Calculations on InAl2P3 (P3m1) with SevenNet-l3i5 (machine-learned potential) yield an elastic constant C44 of 31.13 GPa.
With PET-OMat-S (machine-learned potential), we obtain for Hf2ZrC2N (P3m1, no. 156) an elastic constant C44 of 172.5 GPa.
Calculations on HfZrTiS6 (P3m1, no. 156) with MACE-MPA-0 (machine-learned potential) yield an elastic constant C44 of 26.96 GPa, a Poisson's ratio (Hill average) of 0.262, a longitudinal speed of sound in a polycrystal of 5.568 km/s, a transverse speed of sound in a polycrystal of 3.162 km/s and an elastic Debye temperature of 401.9 K.
Calculations on InGa2P3 (I-4m2) with GFN1-xTB (tight binding) yield an elastic constant C44 of 45.45 GPa, a Poisson's ratio (Hill average) of 0.287, a Vickers hardness (empirical estimate) of 5.403 GPa, a longitudinal speed of sound in a polycrystal of 5.399 km/s, a transverse speed of sound in a polycrystal of 2.953 km/s and an elastic Debye temperature of 342.7 K.
With DFT-PBEsol, we obtain for Co3PbN (Pm-3m) an elastic constant C44 of 70.47 GPa, a largest spin moment on one atom of 0.948 μB, a Drude plasma energy (mean over directions) of 3.167 eV, a resistivity times mean free path, ρλ (mean over directions) of 11.21 10⁻¹⁶ Ω m², a Poisson's ratio (Hill average) of 0.316 and a longitudinal speed of sound in a polycrystal of 4.828 km/s.
With LAK, we obtain for rock-salt zirconium nitride (Fm-3m, no. 225) an elastic constant C44 of 118.7 GPa, a Poisson's ratio (Hill average) of 0.253, a longitudinal speed of sound in a polycrystal of 7.971 km/s, a transverse speed of sound in a polycrystal of 4.585 km/s and an elastic Debye temperature of 655.6 K. In experiments on it, the C44 is 138 GPa (rock salt), the Poisson's ratio is 0.22 (sound velocity) and the Debye temperature is 515 K (B1, calorimetric, computed per mole of metal atoms only, low-temperature specific heat).
Calculations on Ca3Ga2O5Cl2 (I4/mmm, no. 139) with SevenNet-0+D3(BJ) (machine-learned potential) yield an elastic constant C44 of 43.77 GPa and a Poisson's ratio (Hill average) of 0.304.
With CHGNet 0.3.0 (machine-learned potential), we obtain for LaCuHf2O6 (P4/mmm, no. 123) an elastic constant C44 of 20.61 GPa, a Poisson's ratio (Hill average) of 0.386, a longitudinal speed of sound in a polycrystal of 5.405 km/s, a transverse speed of sound in a polycrystal of 2.328 km/s and an elastic Debye temperature of 327.3 K.
Calculations on NaCl-type thorium mononitride with rVV10 yield an elastic constant C44 of 74.98 GPa, a Poisson's ratio (Hill average) of 0.284, a longitudinal speed of sound in a polycrystal of 5.019 km/s, a transverse speed of sound in a polycrystal of 2.755 km/s and an elastic Debye temperature of 350.6 K. Experiment gives ThN (Fm-3m) a Debye temperature of 284 K (calorimetric).
Calculations on Mg2TiSiO6 (R3) with MACE-MPA-0 (machine-learned potential) yield an elastic constant C44 of 77.11 GPa, a Poisson's ratio (Hill average) of 0.264, a longitudinal speed of sound in a polycrystal of 8.852 km/s, a transverse speed of sound in a polycrystal of 5.015 km/s and an elastic Debye temperature of 776.0 K.
With SevenNet-0 (machine-learned potential), we obtain for TiSi3C4 (P3m1, no. 156) an elastic constant C44 of 58.32 GPa.
With SevenNet-l3i5 (machine-learned potential), we obtain for PbCdF4 (P4/mmm, no. 123) an elastic constant C44 of 10.99 GPa, a Poisson's ratio (Hill average) of 0.374, a longitudinal speed of sound in a polycrystal of 3.873 km/s, a transverse speed of sound in a polycrystal of 1.736 km/s and an elastic Debye temperature of 232.2 K.
With PET-OMat-S (machine-learned potential), we obtain for HfTiN2 (P-6m2, no. 187) an elastic constant C44 of 86.46 GPa, a Poisson's ratio (Hill average) of 0.277, a longitudinal speed of sound in a polycrystal of 6.477 km/s, a transverse speed of sound in a polycrystal of 3.596 km/s and an elastic Debye temperature of 541.0 K.
With PET-OMat-S (machine-learned potential), we obtain for Ru4Ge3Pb (R3, no. 146) an elastic constant C44 of 56.42 GPa, a Poisson's ratio (Hill average) of 0.335, a longitudinal speed of sound in a polycrystal of 4.562 km/s, a transverse speed of sound in a polycrystal of 2.272 km/s and an elastic Debye temperature of 302.1 K.
With MACE-MPA-0 (machine-learned potential), we obtain for CrZrCN (P4/mmm, no. 123) an elastic constant C44 of 126.9 GPa, a Poisson's ratio (Hill average) of 0.225, a longitudinal speed of sound in a polycrystal of 7.992 km/s, a transverse speed of sound in a polycrystal of 4.760 km/s and an elastic Debye temperature of 712.7 K.
With PET-OMat-S (machine-learned potential), we obtain for SnSb2Se2Te2 (R-3m, no. 166) an elastic constant C44 of 25.86 GPa, a Poisson's ratio (Hill average) of 0.344, a longitudinal speed of sound in a polycrystal of 3.302 km/s, a transverse speed of sound in a polycrystal of 1.612 km/s and an elastic Debye temperature of 175.5 K.